Computed values

We ran DFT-r2SCAN on Ca₂Ge₃O₈ (No. 12) and found that its length of lattice vector a is 11.14 Å, its unit-cell parameter b is 5.880 Å, its length of lattice vector c is 4.920 Å, its mass per unit volume is 4.676 g/cc, its mean NN distance is 1.938 Å and its lattice parameter β (conventional cell) is 110.2 deg.
We ran DFT-PBEsol on SrO₂ (No. 63) and found that its length of lattice vector a is 5.158 Å, its unit-cell parameter b is 8.150 Å, its length of lattice vector c is 4.859 Å, its mass per unit volume is 3.889 g/cc and its mean NN distance is 1.817 Å. When SrO2 (tetragonal, I4/mmm) is measured, the density is 4.71 g/cm³ (X-ray density).
We ran DFT-r2SCAN on GaAl2Sb3 (P3m1) (at 2 GPa) and found that its length of lattice vector a is 4.314 Å, its length of lattice vector c is 10.56 Å, its mass per unit volume is 4.771 g/cc, its mean NN distance is 2.638 Å, its minimum first-shell coordination distance d_min of Al is 2.641 Å and its longest Al–X distance (X = first-shell neighbor) is 2.650 Å.
When Pb₂TiNbO₆ (No. 123) is calculated with DFT-r2SCAN, the length of lattice vector a is 4.002 Å, the length of lattice vector c is 7.998 Å, the mass per unit volume is 8.443 g/cc and the mean NN distance is 2.140 Å.
We ran DFT-PBEsol on Ag2Cu3 (C2/m) and found that its length of lattice vector a is 4.692 Å, its unit-cell parameter b is 2.716 Å, its length of lattice vector c is 10.83 Å, its mass per unit volume is 9.877 g/cc, its mean NN distance is 2.572 Å and its average distance from Ag to its 12 nearest neighbors is 2.759 Å.
We ran DFT-HSE06 on chalcopyrite CdGeP₂ (-1.5% uniaxial strain along [001]) and found that its length of lattice vector a is 5.793 Å, its length of lattice vector c is 10.68 Å, its mass per unit volume is 4.580 g/cc, its mean NN distance is 2.391 Å, its minimum first-shell coordination distance d_min of Cd is 2.567 Å and its longest Cd–X distance (X = first-shell neighbor) is 2.567 Å. Measurements on unstrained CdGeP2 (I-42d) find a = 5.741, c = 10.775 Å. Measurements on unstrained CdGeP2 (chalcopyrite, I-42d) find a density of 4.48 g/cm³.
When antifluorite Na₂Se is calculated with DFT-r2SCAN, the length of lattice vector a is 6.772 Å, the mass per unit volume is 2.673 g/cc, the mean NN distance is 2.932 Å and the average distance from Se to its 8 nearest neighbors is 2.932 Å. When it is measured, a = 6.823 Å (antifluorite) and the density is 2.625 g/cm³ (283 K).
We ran r²SCAN+rVV10 on NiPSe₃ (No. 12) (+1.2% biaxial strain in the (001) plane) (remark: not the ground state) and found that its length of lattice vector a is 6.216 Å, its unit-cell parameter b is 10.77 Å, its length of lattice vector c is 6.885 Å, its mass per unit volume is 4.934 g/cc, its mean NN distance is 2.280 Å and its minimum first-shell coordination distance d_min of Se is 2.216 Å. When NiPSe3 (C2/m) is measured, a = 6.14 Å (on the paper's own axes).
We ran DFT-r2SCAN on BaZrN2 (P4/nmm) and found that its length of lattice vector a is 4.170 Å, its length of lattice vector c is 8.402 Å, its mass per unit volume is 5.831 g/cc, its mean NN distance is 2.236 Å, its minimum first-shell coordination distance d_min of N is 1.991 Å and its longest N–X distance (X = first-shell neighbor) is 2.211 Å. Measurements on it find a = 4.161, c = 8.392 Å (powder, diffraction).
We ran DFT-HSE06 on Ga₄C₃ (No. 166) (+0.8% biaxial strain in the (0001) plane) and found that its length of lattice vector a is 3.400 Å, its length of lattice vector c is 26.18 Å, its mass per unit volume is 5.987 g/cc, its mean NN distance is 2.014 Å, its minimum first-shell coordination distance d_min of Ga is 1.978 Å and its longest Ga–X distance (X = first-shell neighbor) is 2.211 Å.
We ran DFT-HSE06 on Pb₃ZrTi₂O₉ (No. 99) and found that its length of lattice vector a is 3.900 Å, its length of lattice vector c is 13.60 Å, its mass per unit volume is 7.648 g/cc and its mean NN distance is 2.015 Å.
When MnGe (No. 198) is calculated with DFT-r2SCAN, the length of lattice vector a is 4.800 Å, the mass per unit volume is 7.661 g/cc, the mean NN distance is 2.457 Å, the minimum first-shell coordination distance d_min of Ge is 2.457 Å and the longest Ge–X distance (X = first-shell neighbor) is 2.973 Å. When MnGe (P213) is measured, a = 4.795 Å (B20 (FeSi type), X-ray powder diffraction).